DFT results

Na2GeN2 [I4/mmm], -1.5% biaxial strain in the (100) plane; HSE06; lattice constant c: 12.31 Å; density: 3.016 g/cm³; mean distance to the nearest neighbour: 1.951 Å; shortest distance from Ge to its first shell of neighbours: 1.678 Å; longest distance from Ge to its first shell of neighbours: 1.678 Å; strain normal to the (100) plane: 0.696 %
Hf3N4 [R-3m, rhombohedral]; r2SCAN (remark: doubtful: two programs disagree under PBEsol); lattice constant c: 25.14 Å
KPbF3 [Pmmn, orthorhombic]; r2SCAN (remark: doubtful: two programs disagree under PBEsol); lattice constant c: 7.673 Å
BSe [P-3m1, trigonal]; r²SCAN+D3(BJ) (remark: doubtful: two programs disagree under rev-vdW-DF2); lattice constant c: 7.153 Å
Hf2SnSb3 [P-4m2, tetragonal], (100) plane strained biaxially by +0.75%; r2SCAN; lattice constant c: 8.727 Å; density: 9.694 g/cm³; mean distance to the nearest neighbour: 2.978 Å; shortest distance from Sn to its first shell of neighbours: 2.873 Å; longest distance from Sn to its first shell of neighbours: 3.088 Å; strain normal to the (100) plane: -0.589 %
K2ZnGeCl6 [R3, rhombohedral], (10-10) plane strained biaxially by +1.5%; HSE06; lattice constant c: 22.65 Å; density: 2.058 g/cm³; mean distance to the nearest neighbour: 2.461 Å; shortest distance from Zn to its first shell of neighbours: 2.192 Å; longest distance from Zn to its first shell of neighbours: 2.194 Å; strain normal to the (10-10) plane: -1.535 %
PN [P1, triclinic]; rev-vdW-DF2 (remark: doubtful); lattice constant c: 8.826 Å
KGeF3 [P21/m]; r2SCAN (remark: doubtful: two programs disagree under PBEsol); lattice constant c: 7.239 Å
MgVI4 [R-3m, rhombohedral], +2.4% [11-20] uniaxial strain; r²SCAN+D3(BJ); lattice constant c: 40.73 Å; density: 4.774 g/cm³; mean distance to the nearest neighbour: 2.872 Å; shortest distance from Mg to its first shell of neighbours: 2.895 Å; longest distance from Mg to its first shell of neighbours: 2.933 Å; mean transverse strain: -0.560 %
CrCdInF6 [P312, trigonal]; HSE06 (remark: doubtful: two programs disagree under PBEsol); lattice constant c: 5.838 Å
ZnS [P3m1, trigonal], (10-10) plane strained biaxially by +2%; HSE06; lattice constant c: 31.96 Å; density: 3.956 g/cm³; mean distance to the nearest neighbour: 2.356 Å; shortest distance from Zn to its first shell of neighbours: 2.355 Å; longest distance from Zn to its first shell of neighbours: 2.382 Å; strain normal to the (10-10) plane: -1.543 %; vs experimental value: unstrained ZnS (hexagonal, P63mc): density = 3980 kg/m³ (298 K)
rhombohedral KNbO3, (11-20) plane strained biaxially by +2.4%; r2SCAN; lattice constant c: 7.152 Å; density: 4.440 g/cm³; mean distance to the nearest neighbour: 2.058 Å; shortest distance from K to its first shell of neighbours: 2.770 Å; longest distance from K to its first shell of neighbours: 3.013 Å; strain normal to the (11-20) plane: -1.312 %; vs experimental value: unstrained KNbO3 (Amm2): density = 4.59 g/cm³ (298 K)
FrCs4HBr4 [I4/m, tetragonal], +3% [100] uniaxial strain; HSE06; lattice constant c: 7.237 Å; density: 3.696 g/cm³; mean distance to the nearest neighbour: 3.527 Å; shortest distance from Cs to its first shell of neighbours: 3.409 Å; longest distance from Cs to its first shell of neighbours: 3.877 Å; mean transverse strain: -0.683 %
KBe2BO3F2 [R32, rhombohedral], (10-10) plane strained biaxially by -0.75%; r2SCAN; lattice constant c: 18.39 Å; density: 2.470 g/cm³; mean distance to the nearest neighbour: 1.586 Å; shortest distance from F to its first shell of neighbours: 1.520 Å; longest distance from F to its first shell of neighbours: 1.520 Å; strain normal to the (10-10) plane: 0.281 %; vs experimental value: unstrained KBe2BO3F2 (R32): a = 4.427, c = 18.744 Å, density = 2.41 g/cm³ (single crystal)
ilmenite-type MgTiO3, (11-20) plane strained biaxially by +1%; r2SCAN; lattice constant c: 14.02 Å; density: 3.850 g/cm³; mean distance to the nearest neighbour: 1.902 Å; shortest distance from O to its first shell of neighbours: 1.860 Å; longest distance from O to its first shell of neighbours: 2.177 Å; strain normal to the (11-20) plane: -0.683 %; vs experimental value: unstrained MgTiO3 (R-3): density = 3.85 g/cm³; unstrained MgTiO3 (geikielite, ilmenite type, R-3): a = 5.054, c = 13.898 Å (299 K, X-ray diffraction)
InGa3N4 [P-4m2, tetragonal], +0.75% [100] uniaxial strain; r2SCAN; lattice constant c: 9.275 Å; density: 6.340 g/cm³; mean distance to the nearest neighbour: 1.986 Å; shortest distance from N to its first shell of neighbours: 1.961 Å; longest distance from N to its first shell of neighbours: 2.137 Å; mean transverse strain: -0.200 %
Be2SeTe [I-42d, tetragonal], (100) plane strained biaxially by +1.5%; r2SCAN; lattice constant c: 10.97 Å; density: 4.625 g/cm³; mean distance to the nearest neighbour: 2.316 Å; shortest distance from Te to its first shell of neighbours: 2.444 Å; longest distance from Te to its first shell of neighbours: 2.449 Å; strain normal to the (100) plane: -1.167 %
Mn3RhAs [P-4m2, tetragonal]; PBEsol (remark: doubtful); lattice constant c: 5.604 Å
BaNiF6 [R-3m, rhombohedral], -1% [1-100] uniaxial strain; r2SCAN; lattice constant c: 6.977 Å; density: 4.802 g/cm³; mean distance to the nearest neighbour: 1.898 Å; shortest distance from F to its first shell of neighbours: 1.775 Å; longest distance from F to its first shell of neighbours: 1.776 Å; mean transverse strain: 0.262 %
Mg2Cd3Te5 [R3m], -2% biaxial strain in the (10-10) plane; HSE06; lattice constant c: 55.27 Å; density: 5.004 g/cm³; mean distance to the nearest neighbour: 2.792 Å; shortest distance from Te to its first shell of neighbours: 2.770 Å; longest distance from Te to its first shell of neighbours: 2.830 Å; strain normal to the (10-10) plane: 1.952 %
SiC [P42/mnm], -1% uniaxial strain along [100]; r2SCAN; lattice constant c: 3.079 Å; density: 3.116 g/cm³; mean distance to the nearest neighbour: 1.856 Å; shortest distance from C to its first shell of neighbours: 1.856 Å; longest distance from C to its first shell of neighbours: 1.904 Å; mean transverse strain: 0.203 %; vs experimental value: unstrained SiC (phase not stated): density = 3160 kg/m³ (293 K, high purity)
BaPd2Ga [R-3m]; r2SCAN (remark: doubtful: two programs disagree under PBEsol); lattice constant c: 16.77 Å
HP3-SiS2, -0.5% [100] uniaxial strain; r2SCAN; lattice constant c: 8.727 Å; density: 2.299 g/cm³; mean distance to the nearest neighbour: 2.135 Å; shortest distance from Si to its first shell of neighbours: 2.135 Å; longest distance from Si to its first shell of neighbours: 2.136 Å; mean transverse strain: 0.082 %; vs experimental value: unstrained SiS2 (I-42d): a = 5.42, c = 8.718 Å (diffraction); unstrained SiS2 (orthorhombic, Ibam): density = 2.02 g/cm³
Na2CdI4 [I-42m, tetragonal]; HSE06 (remark: doubtful: two programs disagree under PBEsol); lattice constant c: 12.21 Å
YScInN3 [P3m1, trigonal], (10-10) plane strained biaxially by -1.5%; r2SCAN; lattice constant c: 7.899 Å; density: 6.363 g/cm³; mean distance to the nearest neighbour: 2.295 Å; shortest distance from In to its first shell of neighbours: 2.307 Å; longest distance from In to its first shell of neighbours: 2.389 Å; strain normal to the (10-10) plane: 0.936 %
LaFBr2 [P63/mmc, hexagonal], +0.75% [11-20] uniaxial strain; HSE06+D3 (remark: doubtful: the cell may not be fully relaxed); lattice constant c: 14.28 Å; density: 4.801 g/cm³; mean transverse strain: -0.299 %
C40 VSi2 [P6222, hexagonal], +2.4% [11-20] uniaxial strain; r2SCAN; lattice constant c: 6.301 Å; density: 4.661 g/cm³; mean distance to the nearest neighbour: 2.471 Å; shortest distance from Si to its first shell of neighbours: 2.458 Å; longest distance from Si to its first shell of neighbours: 2.702 Å; mean transverse strain: -0.283 %; vs experimental value: unstrained VSi2 (C40, P6222): a = 4.56, c = 6.36 Å; unstrained VSi2 (CrSi2 type, P6222): density = 4.71 g/cm³ (X-ray density)
KAgTiF6 [P312]; r2SCAN (remark: doubtful: two programs disagree under PBEsol); lattice constant c: 5.111 Å
CaSnO3 [R-3], -3% uniaxial strain along [11-20]; HSE06; lattice constant c: 15.44 Å; density: 5.192 g/cm³; mean distance to the nearest neighbour: 2.086 Å; shortest distance from Ca to its first shell of neighbours: 2.271 Å; longest distance from Ca to its first shell of neighbours: 2.502 Å; mean transverse strain: 1.073 %; vs experimental value: unstrained CaSnO3 (R-3): a = 5.487, c = 15.287 Å (diffraction); unstrained CaSnO3 (perovskite type, Pnma): density = 5.572 g/cm³ (X-ray cell volume)
α-Ti, (10-10) plane strained biaxially by +0.5%; PBEsol; lattice constant c: 4.609 Å; density: 4.728 g/cm³; mean distance to the nearest neighbour: 2.847 Å; shortest distance from Ti to its first shell of neighbours: 2.847 Å; longest distance from Ti to its first shell of neighbours: 2.917 Å; strain normal to the (10-10) plane: -0.483 %; vs experimental value: unstrained Ti (P63/mmc): a = 2.95, c = 4.686 Å; unstrained Ti (hexagonal, P63/mmc): density = 4.54 g/cm³
BSeF [R3m, rhombohedral]; r²SCAN+D3(BJ) (remark: doubtful: two programs disagree under rev-vdW-DF2); lattice constant c: 15.29 Å
TiAu4 [I4/m, tetragonal], (110) plane strained biaxially by +0.8%; r2SCAN; lattice constant c: 4.003 Å; density: 16.27 g/cm³; mean distance to the nearest neighbour: 2.813 Å; shortest distance from Au to its first shell of neighbours: 2.805 Å; longest distance from Au to its first shell of neighbours: 3.067 Å; strain normal to the (110) plane: -0.992 %; vs experimental value: unstrained TiAu4 (tI10, I4/m): a = 6.485, c = 4.002 Å